Simulation summary

## TiSnS3Se (P3m1, trigonal)
vdW-DF-cx results
remark: doubtful: the gap is so narrow that the bands may be crossed or inverted
theoretical Eg (direct): 0.232 eV

## ZrFeSi (Pnma, orthorhombic)
DFT-PBE results
unit cell dimension a: 6.460 Å
lattice parameter b: 4.004 Å
length of lattice vector c: 6.911 Å
measured: a = 6.402, b = 3.934, c = 7.184 Å (single crystal, single-crystal X-ray diffraction, on the paper's own axes)

## LiCd3 (Pm-3m)
DFT-PBEsol results
D_calc: 7.398 g/cc
avg. NN distance rNN: 3.012 Å
unit cell dimension a: 4.259 Å
mean bond length between the Li site and its 12 nearest neighbours: 3.012 Å

## MnSbS2Br (C2/m, monoclinic), spins antiparallel between neighbouring (001) planes
DFT-PBE results
volume: 23.8 A^3/atom
measured: MnSbS2Br (C2/m): volume 23.38 Å³/atom (diffraction)